{"compound": "BiMg", "space_group": "#187", "system": "biaxial ε_∥ = -2%, (0001) plane", "method": "PET-OMAD-S (machine-learned potential)", "cell volume per atom [Å³ per atom]": 26.4}
{"compound": "YLuO3", "space_group": "#156", "system": "biaxial ε_∥ = +1%, (0001) plane", "method": "PBEsol", "cell volume per atom [Å³ per atom]": 12.8}
{"compound": "tin monoxide", "space_group": "#64", "system": "input geometry: Cmc2_1, No. 36", "lab value": "SnO (P4/nmm): volume = 18.13 Å³/atom (296 K, diffraction)", "method": "PBE+D3(BJ)", "cell volume per atom [Å³ per atom]": 17.4}
{"compound": "Mn6RuPtN2", "space_group": "P4/mmm", "system": "-1.5% biaxial strain in the (001) plane", "method": "MACE-MPA-0 (machine-learned potential)", "cell volume per atom [Å³ per atom]": 11.0}
{"compound": "PdPt", "space_group": "#141", "method": "LDA", "cell volume per atom [Å³ per atom]": 14.4}
{"compound": "Mo2TaN3", "space_group": "#164", "system": "biaxial ε_∥ = +1.5%, (10-10) plane", "method": "PBEsol", "cell volume per atom [Å³ per atom]": 10.2}
{"compound": "SnPbSeTe", "space_group": "#160", "method": "LDA", "cell volume per atom [Å³ per atom]": 28.7}
{"compound": "2H-tungsten diselenide", "system": "biaxial ε_∥ = +0.5%, (0001) plane", "lab value": "unstrained WSe2 (P63/mmc): volume = 20.26 Å³/atom (diffraction)", "method": "PBE+D3(BJ)", "cell volume per atom [Å³ per atom]": 20.0}
{"compound": "Zn3WN4", "space_group": "Pmn21", "method": "PET-OMat-S (machine-learned potential)", "cell volume per atom [Å³ per atom]": 12.6}
{"compound": "CuPt-type GaAs0.5Sb0.5", "system": "-1% [1-100] uniaxial strain", "method": "LDA", "cell volume per atom [Å³ per atom]": 24.9}
{"compound": "Zr2LaNaO6", "space_group": "#51", "system": "Pmma ordering, 33% unlike pairs", "method": "SevenNet-0+D3(BJ) (machine-learned potential)", "cell volume per atom [Å³ per atom]": 13.6}
{"compound": "Ru2LaNaO6", "space_group": "#44", "method": "PBEsol", "remark": "doubtful", "cell volume per atom [Å³ per atom]": 11.5}
{"compound": "yavapaiite-type MoBaP2O8", "lab value": "volume = 14.06 Å³/atom (diffraction)", "method": "MACE-MPA-0 (machine-learned potential)", "cell volume per atom [Å³ per atom]": 15.0}
{"compound": "antifluorite lithium selenide", "space_group": "#225", "lab value": "volume = 18.05 Å³/atom (diffraction)", "method": "r2SCAN", "cell volume per atom [Å³ per atom]": 18.1}
{"compound": "manganese disulfide", "space_group": "#205", "system": "AFM stacking of FM (111) layers", "method": "LDA", "cell volume per atom [Å³ per atom]": 13.2}
{"compound": "ordered Mg0.5Zn0.5O", "space_group": "#8", "system": "-1.5% [100] uniaxial strain", "method": "PBE", "cell volume per atom [Å³ per atom]": 12.2}
{"compound": "TaMo3S6Se2", "space_group": "#156", "method": "PBE+D3(BJ)", "cell volume per atom [Å³ per atom]": 18.2}
{"compound": "Ni6BSi2", "space_group": "#189", "lab value": "volume = 10.38 Å³/atom (diffraction)", "method": "MACE-MPA-0 (machine-learned potential)", "cell volume per atom [Å³ per atom]": 10.3}
{"compound": "ordered Mg0.5Zn0.5GeO2", "space_group": "#6", "method": "PBE", "cell volume per atom [Å³ per atom]": 16.4}
{"compound": "Ti3Sr2BaO9", "space_group": "#123", "system": "+3% [110] uniaxial strain", "method": "PET-OMat-S (machine-learned potential)", "cell volume per atom [Å³ per atom]": 12.8}
{"compound": "CuO", "space_group": "P42/mmc", "lab value": "CuO (C2/c): volume = 10.13 Å³/atom (diffraction)", "method": "PBE", "cell volume per atom [Å³ per atom]": 11.2}
{"compound": "rutile-type molybdenum dioxide", "lab value": "volume = 11.02 Å³/atom (diffraction)", "method": "PBE", "cell volume per atom [Å³ per atom]": 11.2}
{"compound": "sodium bismuth sulfide", "space_group": "#166", "method": "PBE", "cell volume per atom [Å³ per atom]": 24.4}
{"compound": "SnCaS2", "space_group": "#65", "method": "r2SCAN", "remark": "doubtful: the cell's symmetry or starting geometry may have kept it from a lower structure", "cell volume per atom [Å³ per atom]": 23.9}